Computed values

crystal; symmetry; case; theory; remark; result; experiment
InN; F-43m; (110) surface, 10.6 Å film; revPBE+D3(BJ); doubtful: it includes the strain energy of another functional's geometry; surface energy γ 1.8 J/m^2; -
BiSb3Te6; Cm; Ti substituting for Sb (site 2 of 3), 1 in 9; LDA; -; "calculated largest E_g near the Fermi energy 0.251 eV; calculated energy of the lowest unoccupied state relative to the highest occupied state 0.000 eV"; undoped BiSb3Te6 (alloy, R-3m): band gap = 0.17 eV (FTIR absorption edge)
ordered AlAs₀.₇₅Sb₀.₂₅; Cm, no. 8; -; MACE-MPA-0+D3(BJ) (machine-learned potential); -; average volume per atom 24 Å3/atom; -
BO2N; Pmm2; sheet, 1 layer; PBE+D4; doubtful; valence band maximum below the vacuum level 7.5 eV; -
Fe₂Re₂HfMg; Pm, no. 6; -; r²SCAN; -; magnetic moment 0.6 μB/atom; -
CdBiO2Cl; P21/m; sheet, 1 layer; PBE+D3(BJ); -; heat of formation -1.1 eV atom⁻¹; -
ordered Sn₀.₂₅Si₀.₇₅; P4̄m2, no. 115; Ga incorporated on the Sn sublattice (Ga_{Sn}), sublattice concentration 1/8; SevenNet-0 (machine-learned potential); -; substitution energy E_sub -0.3 eV; -
Mn₂CaPAs; P3m1, no. 156; -; LDA; -; "density of states within about 0.4 eV of the Fermi energy 0.757 states/eV per atom; spin polarization near the Fermi level 0.24 %; maximum local spin moment 1.656 μB"; -
(0001)-oriented beta-tin nitride surface; -; slab thickness = 3.5 Å; PBE+D3; doubtful: it includes the strain energy of another functional's geometry; surface energy γ 1.0 J/m^2; -
Hf₃SSe₅; Cm, no. 8; -; r2SCAN+D3(BJ); -; bulk elastic modulus 35 GPa; -
(112̄0)-oriented ScH₂Cl surface; P6/mmm, no. 191; slab thickness = 3.6 Å; PET-OMat-S (machine-learned potential); -; surface energy γ 0.4 J/m^2; -
Pt2GeSi; Pmma; (100) surface, 5.0 Å film; LDA; -; density of states within about 0.2 eV of the Fermi energy 0.168 states/eV per atom; -
(100)-oriented Si₃GeSn₂ surface; Imm2, no. 44; H-terminated 8.2 Å slab; GGA-PBEsol; -; γ (relative to bulk and molecular H₂) 0.249 J/m^2; -
(112̄0)-oriented In₂CTe surface; R3m, no. 160; slab thickness = 6.0 Å; GGA-PBE; -; "average nearest-neighbor distance ⟨d_NN⟩ 2.354 angstrom; film thickness measured between the outermost atomic centers 4.798 angstrom; closest atom–atom distance 2.140 angstrom"; -
(100)-oriented lanthanum nickel borocarbide surface; I4/mmm, no. 139; slab thickness = 3.8 Å; GGA-PBE; -; density of states within about 0.2 eV of the Fermi energy 0.584 states/eV per atom; -
Zr4PtZn; -; (100) film, about 11 Å thick ({001} on the underlying tetragonal axes); GGA-PBEsol; -; density of states within about 0.2 eV of the Fermi energy 1.208 states/eV per atom; -
(001)-oriented ReSTe surface; F4̄3m, no. 216; slab thickness = 10.2 Å; GGA-PBE; -; "average nearest-neighbor distance ⟨d_NN⟩ 2.477 angstrom; film thickness measured between the outermost atomic centers 8.259 angstrom; closest atom–atom distance 2.286 angstrom"; -
Fe₂CaPAs; I4mm, no. 107; -; LDA; doubtful: it includes the strain energy of another functional's geometry; heat of formation -0.7 eV atom⁻¹; -
CoNi3Si8; C2/m; -; r²SCAN; -; density of states within about 0.4 eV of the Fermi energy 0.180 states/eV per atom; -
Zn₄Mg₂S₅Se; P3m1, no. 156; Cl incorporated on the S sublattice (Cl_{S}) (site 5 of 5), sublattice concentration 1/15; GGA-PBE; -; "a 3.956 angstrom; length of lattice vector c 19.61 angstrom; ⟨d⟩ from the doped site to its 4 NNs 2.669 angstrom; relative variation of the volume per atom 2.177 %"; -
Ga4AlAs5; Cm; neutral Ga vacancy (site 1 of 4), 30-atom cell, from the pure elements; GGA-PBE; -; E_form 3.4 eV; -
dicopper antimonide; P4/nmm, no. 129; neutral Sb vacancy defect (Vac_{Sb}), 24-atom host supercell; r²SCAN; -; density of states within about 0.4 eV of the Fermi energy 0.304 states/eV per atom; -
LuMg₃; -; slab cut parallel to the (111) plane, approximately 10 Å thick; LDA; -; work function 3.7 eV; -
(010)-oriented M'-yttrium tantalate surface; P2/c, no. 13; slab thickness = 16.6 Å; LDA; -; E_vac − E_CBM 3.9 eV; -